Calculated properties

Formula, Symmetry, System, Functional, Remark, Result, expt.
wurtzite ZnO, -, -, PBE+U, -, volume 12.4 Å³/atom, "volume = 11.90 Å³/atom (293 K, diffraction)"
W, Im-3m, -, DFT (PBEsol), -, volume 15.7 Å³/atom, volume = 15.85 Å³/atom (diffraction)
ScAuO2, P63/mmc, -, DFT-LDA, doubtful, electron effective mass 0.73 m_e, -
TlSbTe2, R-3m, -, DFT-LDA, -, formation energy -0.19 eV/atom, -
cubic BaSr3Cl8, No. 221, -, DFT (PBEsol), -, hole mass (harmonic mean over directions) 1.044 m_e; shear modulus (Hill average) 14.10 GPa; Young's modulus (Hill average) 37.53 GPa; highest zone-centre vibration of the computed cell 207.7 cm⁻¹; energy of mixing from SrCl2 and BaCl2 in the Fm-3m structure 5.461 meV/atom; Poisson's ratio (Hill average) 0.331, -
cubic Li4H3I, No. 221, -, vdW-DF-cx, -, bulk modulus 23 GPa, -
cubic Na2S, -, at 1.5 GPa, DFT (PBEsol), -, shear modulus (Hill average) 19.29 GPa; Young's modulus (Hill average) 49.06 GPa; elastic constant C11 61.83 GPa; elastic constant C12 22.76 GPa; elastic constant C44 19.13 GPa, "Na2S (antifluorite, Fm-3m) at ambient pressure: C11 = 81.4 GPa, C12 = 33.4 GPa, C44 = 21.3 GPa"
C49 ZrSi2, -, -, DFT-LDA, -, volume 16.0 Å³/atom, volume = 16.79 Å³/atom (diffraction)
cubic YRh3Al, No. 221, -, PET-OMAD-S (machine-learned potential), -, shear modulus (Hill average) 40.37 GPa; Young's modulus (Hill average) 110.1 GPa; elastic constant C11 294.9 GPa; elastic constant C12 53.29 GPa; elastic constant C44 15.17 GPa; Poisson's ratio (Hill average) 0.363, -
hcp Ti, -, -, WC, -, density of states within about 0.2 eV of the Fermi level 1.050 states/eV per atom, -
Ti2Ga, P63/mmc, -4.5% biaxial strain in the (0001) plane, DFT (PBEsol), -, "resistivity times mean free path, ρλ (along c) 9.358 10⁻¹⁶ Ω m²; energy relative to the unstrained cell 67.86 meV/atom; mean in-plane stress, positive in tension -17.12 GPa", -
rhombohedral AlCu, No. 166, -, DFT (PBEsol), -, volume 13.3 Å³/atom, AlCu (C2/m): volume = 14.03 Å³/atom (diffraction)
zinc-blende BeSe, No. 216, -1.2% uniaxial strain along [110], GFN1-xTB (tight binding), -, "energy relative to the unstrained cell 1.334 meV/atom; uniaxial stress, positive in tension -2.126 GPa", -
trigonal HfTa2C3, No. 164, -, DFT (PBEsol), -, bulk modulus 312 GPa, -
trigonal CuIr, No. 164, -, DFT (PBE), without LO-TO splitting, highest zone-center phonon 232 cm-1, -
tetragonal GaBAs2, No. 115, -, DFT (PBE), -, volume 18.6 Å³/atom, -
orthorhombic CaSn, No. 63, -, DFT-LDA, -, volume 28.3 Å³/atom, -
cubic Cs2PbCl6, No. 225, -2.4% biaxial strain in the (001) plane, DFT (PBEsol), -, "energy relative to the unstrained cell 2.200 meV/atom; mean in-plane stress, positive in tension -0.500 GPa", -
PtAuCu6, Fm-3m, -, PET-OMAD-S (machine-learned potential), -, volume 12.5 Å³/atom, -
tetragonal Sc2NiPdSb2, No. 115, -, PET-OMAD-S (machine-learned potential), -, transverse speed of sound in a polycrystal 2.762 km/s; elastic Debye temperature 339.9 K, -
β-NaN3, -, at 2.5 GPa, PET-OMAD-S (machine-learned potential), -, volume 13.3 Å³/atom, -
tetragonal BAl2P2As, No. 119, -, SCAN, -, elastic constant C13 67.33 GPa; elastic constant C33 197.8 GPa; elastic constant C44 71.58 GPa; Poisson's ratio (Hill average) 0.243; Vickers hardness (empirical estimate) 9.397 GPa; longitudinal speed of sound in a polycrystal 7.686 km/s, -
rock-salt SrTe, No. 225, at 1 GPa, PBE+D3, -, volume 35.8 Å³/atom, -
zinc-blende AlAs, -, at 1 GPa, GW (G0W0@PBEsol), -, calculated band gap 1.96 eV, AlAs (F-43m) at ambient pressure: band gap = 2.16 eV